Simulation summary

formula  symmetry  case  theory  result  experiment
Zr2Mn3Ni  R-3m  -  PBEsol+DMFT at 600 K with a fixed double counting, paramagnetic  DMFT-calculated electronic gap of the paramagnet 0.0 eV; largest unscreened (instantaneous) local moment along one axis within DMFT 2.90 μB; maximum persistent local moment μ_loc (one Cartesian component, paramagnetic DMFT) 2.27 μB  -
cubic FeGaRh2  Fm-3m  -  PBEsol+DMFT at 600 K with a fixed double counting, paramagnetic  DMFT-calculated electronic gap of the paramagnet 0.0 eV; largest unscreened (instantaneous) local moment along one axis within DMFT 3.13 μB; maximum persistent local moment μ_loc (one Cartesian component, paramagnetic DMFT) 3.00 μB  -
monoclinic N4ScTi3  C2/m  double counting: following, bands: r2scan, kelvin: 600  r2SCAN+DMFT at 600 K, paramagnetic  DMFT-calculated electronic gap of the paramagnet 0.0 eV; DMFT mass renormalization 1.18; Sommerfeld parameter γ per f.u. in dynamical mean-field theory (DMFT) 8.5 mJ/(mol K²); local magnetic moment at long times in dynamical mean-field theory 0.10 μB; DMFT instantaneous local magnetic moment 1.41 μB  -
orthorhombic Mo2OsTa3  Cmmm  -  r2SCAN+DMFT at 600 K with a fixed double counting, paramagnetic  DMFT-calculated electronic gap of the paramagnet 0.0 eV; DMFT mass renormalization 1.05; Sommerfeld parameter γ per f.u. in dynamical mean-field theory (DMFT) 7.8 mJ/(mol K²); DMFT instantaneous local magnetic moment 1.677 μB  -
rock-salt TiC  Fm-3m  double counting: fixed, bands: r2scan, kelvin: 600  r2SCAN+DMFT at 600 K with a fixed double counting, paramagnetic  DMFT-calculated electronic gap of the paramagnet 0.0 eV; DMFT mass renormalization 1.04; local magnetic moment at long times in dynamical mean-field theory 0.00 μB; DMFT instantaneous local magnetic moment 1.469 μB  -
monoclinic Bi5O12Ru2  C2/m  j: 0.2, double counting: following, bands: r2scan, kelvin: 600  r2SCAN+DMFT at 600 K with J = 0.2 eV, paramagnetic  DMFT-calculated electronic gap of the paramagnet 0.0 eV; DMFT mass renormalization 1.44; maximum persistent local moment μ_loc (one Cartesian component, paramagnetic DMFT) 0.47 μB; largest unscreened (instantaneous) local moment along one axis within DMFT 1.55 μB  -
orthorhombic IrSiZr  Pnma  -  PBEsol+DMFT at 600 K with a fixed double counting, paramagnetic  DMFT-calculated electronic gap of the paramagnet 0.0 eV; DMFT mass renormalization 1.03; Sommerfeld parameter γ per f.u. in dynamical mean-field theory (DMFT) 4.5 mJ/(mol K²); DMFT instantaneous local magnetic moment 1.286 μB; local magnetic moment at long times in dynamical mean-field theory 0.05 μB  band gap 0 eV (a metal, no gap)
orthorhombic CoGe2La  Cmcm  -  PBEsol+DMFT at 600 K with a fixed double counting, paramagnetic  DMFT-calculated electronic gap of the paramagnet 0.0 eV; DMFT mass renormalization 1.26; Sommerfeld parameter γ per f.u. in dynamical mean-field theory (DMFT) 6.2 mJ/(mol K²); largest unscreened (instantaneous) local moment along one axis within DMFT 1.40 μB; maximum persistent local moment μ_loc (one Cartesian component, paramagnetic DMFT) 0.20 μB  -